N-phase NaNbO3 by GGA-PBEsol => volume 12 Å³/atom; vs observed: volume 11.93 Å³/atom (84 K, diffraction)
WSiC2 (space group I-42d), (001) biaxial strain, ε = -1% by GGA-PBEsol => ε⊥ (normal to the (001) plane) 1.302 %
Mg2CdZnO4 (space group Cm) by r²SCANh => calculated E_gap 2.6 eV
CdZnW2O8 (space group P2) by GGA-PBE (remark: doubtful) => average electron effective mass 1.95 m_0
KCuMnF6 (space group P-1) by PBE+U => largest single-site spin moment (m_max) 3.800 μB
KLi6Sc (space group R-3m) by GGA-PBE => volume 27 Å³/atom
InSe (space group P63mc) by GGA-PBE => volume 33 Å³/atom
InGa2As2Sb (space group P3m1), +1.5% biaxial strain in the (0001) plane by GGA-PBEsol (remark: doubtful) => average DOS within approximately ±0.2 eV of the Fermi level 0.033 states/eV per atom